DFT results

r2SCAN gives orthorhombic La₂Br₄ICl (Amm2) (pressure: 4 GPa) a calculated Eg of 2.65 eV.
r2SCAN predicts that hexagonal YHf₂B₆ (P6/mmm) (lattice fixed to that of ScHf₂B₆) has an avg. NN distance rNN of 2.010 Å and a mean Y-site bond distance (CN = 12) of 2.533 Å.
MACE-MPA-0 (machine-learned potential) predicts that CuAu-ordered CuInS2 (P-4m2) (+2% biaxial strain in the (100) plane) has an energy relative to the unstrained structure of 5.918 meV per atom and an average in-plane normal stress (+ tensile, − compressive) of 2.140 GPa.
PET-OMat-S+D3(BJ) (machine-learned potential) gives rhombohedral HgZn₄Se₂Te₃ (R3m) (uniaxial strain ε = -2.4% along [11-20]) a lowest ω_opt(Γ) (< 0 if imaginary) of 13.84 1/cm.
MACE-MPA-0 (machine-learned potential) predicts that Sr2In2O5 (I-42m) (remark: without LO-TO splitting) has a top zone-centre optical mode of 592 1/cm.
PBEsol predicts that tetragonal CaPd₂SiAs (I4mm) has a formation energy of -0.84 eV per atom.
PBEsol predicts that tetragonal Mn₃Co₄Ge (I4/mmm) (+1.6% (100) biaxial strain, out-of-plane dimension fixed) (remark: without LO-TO splitting) has a top zone-centre optical mode of 289 1/cm.
vdW-DF2 predicts that face-centered cubic Pt has a volume per atom of 17.3 A^3/atom. In experiments on it, the volume is 15.09 Å³/atom (diffraction).
PBEsol predicts that cubic Zr₃GaC (Pm-3m) has a lowest ω_opt(Γ) (< 0 if imaginary) of 120.0 1/cm.
PET-MAD-S 1.6+D3(BJ) (machine-learned potential) gives tetragonal MgCdZn₂O₄ (I-42m) a Hill-averaged shear modulus GH of 32.90 GPa, a Hill Young's modulus EH of 91.10 GPa, an elastic stiffness constant C11 of 158.7 GPa, an elastic stiffness constant C12 of 123.6 GPa, an elastic stiffness constant C13 of 121.6 GPa and an elastic stiffness constant C33 of 139.3 GPa.
EAM (force field) gives trigonal Zr₂PdNi₃Al₂ (P3m1) (remark: without LO-TO splitting) a top zone-centre optical mode of 298 1/cm.
MACE-MPA-0 (machine-learned potential) gives Ga2SbSe (P4/mmm) a bulk modulus K of 44 GPa.
r2SCAN predicts that tetragonal MgY₂Ag (P4mm) (remark: doubtful) has an electron-phonon resistivity at 300 K of 154.5 uOhm cm.
rVV10 predicts that ZnSe2C2O6F6 (R-3) has a bulk modulus K of 17 GPa.
HSE06 predicts that trigonal Al₂NP (P3m1) (pressure: 4.5 GPa) has a volume per atom of 14.4 A^3/atom.
PBEsol gives orthorhombic Hf₃TiC₄ (Pmmm) a formation energy of -0.97 eV per atom.
PBEsol gives orthorhombic Mn₂RhB₂ (Cmmm) (applied [010]–[001] shear of +3%) (remark: without LO-TO splitting) a top zone-centre optical mode of 783 1/cm.
r2SCAN+SOC predicts that BaSnZnSb2 (Cmc21) (at 2 GPa) has a mean density of states in a window of roughly ±0.2 eV centred on EF of 0.105 states/eV per atom.
HSE06 gives tetragonal Fr₂BaCl₄ (I4/mmm) a formation energy of -2.30 eV per atom.
PET-OMat-S (machine-learned potential) gives monoclinic Ge₅C₃ (Cm) a lowest ω_opt(Γ) (< 0 if imaginary) of 81.10 1/cm.
HSE06 predicts that La2Ni3Ge (P-6m2) (+1% biaxial strain in the (0001) plane) has a calculated Eg of 0.00 eV.
r2SCAN predicts that rhombohedral Pt₆SnPb₅ (R32) ((0001)-plane biaxial strain: -0.75%) has a mean density of states in a window of roughly ±0.4 eV centred on EF of 0.424 states/eV per atom, an energy relative to the unstrained structure of 1.608 meV per atom and an average in-plane normal stress (+ tensile, − compressive) of -1.541 GPa.
SCAN+rVV10 predicts that Nb2MoS5Se (Cm) has a mean density of states in a window of roughly ±0.2 eV centred on EF of 0.277 states/eV per atom.
r2SCAN gives monoclinic Ag₂Ge₄Sb₅As (Cm) a mean density of states in a window of roughly ±0.4 eV centred on EF of 0.178 states/eV per atom.